First-principles data

Within PET-MAD-S 1.6 (machine-learned potential), InGa2Al2N5 [Imm2] is found to have a lowest optical phonon at the zone centre (negative if imaginary) of 105.0 cm⁻¹, a mean lattice thermal conductivity at 300 K of 81.31 W/(m K) and a mean lattice thermal conductivity at 300 K with a single isotope of each element of 86.20 W/(m K).
HfYB4 [Pmmm] was studied in HSE06, where its lowest optical phonon at the zone centre (negative if imaginary) equals 182.5 cm⁻¹.
Experiment gives BaO (Fm-3m) a thermal conductivity of 3 W/(m K) (300 K, experimental value quoted from Landolt-Börnstein) and a thermal conductivity of 2.3 W/(m K) (300 K). BaO [P6<sub>3</sub>/m, hexagonal] was studied in r2SCAN, where its lowest optical phonon at the zone centre (negative if imaginary) equals 37.17 cm⁻¹, its mean lattice thermal conductivity at 300 K equals 2.616 W/(m K), its lattice thermal conductivity across the c axis at 300 K equals 1.638 W/(m K), its lattice thermal conductivity along the c axis at 300 K equals 4.572 W/(m K) and its mean lattice thermal conductivity at 300 K with a single isotope of each element equals 2.622 W/(m K).
Within PBEsol, Li2AgAsS4 [I-42m] (+1.5% biaxial strain in the (100) plane) is found to have a lowest optical phonon at the zone centre (negative if imaginary) of 50.27 cm⁻¹, a mean electronic relative permittivity of 6.473 and a long-wavelength refractive index (mean over directions) of 2.544.
SnGe4 [R3m] (at 3 GPa) was studied in PBEsol, where its lowest optical phonon at the zone centre (negative if imaginary) equals 33.57 cm⁻¹.
Within PBEsol, BaSrHgP<sub>2</sub> [Cmc2<sub>1</sub>, orthorhombic] is found to have a lowest optical phonon at the zone centre (negative if imaginary) of 51.78 cm⁻¹.
Within MACE-MPA-0 (machine-learned potential), LiYSTe [P3m1, trigonal] is found to have a lowest optical phonon at the zone centre (negative if imaginary) of 91.12 cm⁻¹.
Within PBEsol, Zn<sub>5</sub>S<sub>2</sub>SeTe<sub>2</sub> [R3m, rhombohedral] ([1-100] axis strained uniaxially by +1.5%) is found to have a lowest optical phonon at the zone centre (negative if imaginary) of 32.75 cm⁻¹.
Within LDA, H2InCl5 [P1] is found to have a lowest optical phonon at the zone centre (negative if imaginary) of 60.11 cm⁻¹.
Within PET-OMAD-S (machine-learned potential), V4TiC4 [I4/m] is found to have a lowest optical phonon at the zone centre (negative if imaginary) of 188.4 cm⁻¹.
Ba2LaRuO6 [R-3] (-1.5% biaxial strain in the (0001) plane) was studied in SevenNet-0 (machine-learned potential) (remark: not the ground state), where its lowest optical phonon at the zone centre (negative if imaginary) equals -49.96 cm⁻¹.
Within PBEsol, In<sub>5</sub>N<sub>4</sub>As [I-4m2, tetragonal] is found to have a lowest optical phonon at the zone centre (negative if imaginary) of 41.88 cm⁻¹.
Ca<sub>2</sub>AgGa [Fm-3m, cubic] was studied in HSE12s, where its lowest optical phonon at the zone centre (negative if imaginary) equals 62.49 cm⁻¹.
Within MACE-MPA-0+D3(BJ) (machine-learned potential), SnGe<sub>2</sub>Se<sub>6</sub> [C2/c, monoclinic] is found to have a lowest optical phonon at the zone centre (negative if imaginary) of 35.17 cm⁻¹.
Within r2SCAN, BSi<sub>2</sub>As [I-42d, tetragonal] ((001) biaxial strain, ε = +0.75%) is found to have a lowest optical phonon at the zone centre (negative if imaginary) of 159.0 cm⁻¹.
Within PBEsol, InGa<sub>2</sub>Sb<sub>3</sub> [Pmm2, orthorhombic] is found to have a lowest optical phonon at the zone centre (negative if imaginary) of 35.72 cm⁻¹, a mean lattice thermal conductivity at 300 K of 11.19 W/(m K) and a mean lattice thermal conductivity at 300 K with a single isotope of each element of 11.28 W/(m K).
Within PBEsol, Ti<sub>4</sub>PtAg [Cmmm, orthorhombic] is found to have a lowest optical phonon at the zone centre (negative if imaginary) of 74.94 cm⁻¹.
YScO<sub>2</sub> [R-3m, rhombohedral] was studied in PBEsol, where its lowest optical phonon at the zone centre (negative if imaginary) equals 142.1 cm⁻¹.
HfNi<sub>4</sub> [I4/m, tetragonal] was studied in HISS, where its lowest optical phonon at the zone centre (negative if imaginary) equals 148.2 cm⁻¹.
MgZr<sub>2</sub>Al [P4/mmm, tetragonal] was studied in HSE06, where its lowest optical phonon at the zone centre (negative if imaginary) equals 152.4 cm⁻¹.
Within PBEsol, Hg<sub>2</sub>Zn<sub>3</sub>S<sub>4</sub>Se [R3m, rhombohedral] is found to have a lowest optical phonon at the zone centre (negative if imaginary) of 21.48 cm⁻¹ and a lattice thermal conductivity across the c axis at 300 K of 2.044 W/(m K).
Within r2SCAN, LuBiO3 [R-3] is found to have a lowest optical phonon at the zone centre (negative if imaginary) of 97.86 cm⁻¹, a mean lattice thermal conductivity at 300 K of 3.396 W/(m K), a lattice thermal conductivity across the c axis at 300 K of 3.513 W/(m K), a lattice thermal conductivity along the c axis at 300 K of 3.164 W/(m K) and a mean lattice thermal conductivity at 300 K with a single isotope of each element of 3.397 W/(m K).
HfPdZn<sub>2</sub> [F-43m, cubic] was studied in WC, where its lowest optical phonon at the zone centre (negative if imaginary) equals 143.2 cm⁻¹.
β-HfMo2O8 [C2/c] (+1% biaxial strain in the (001) plane) was studied in PBEsol, where its lowest optical phonon at the zone centre (negative if imaginary) equals 66.11 cm⁻¹.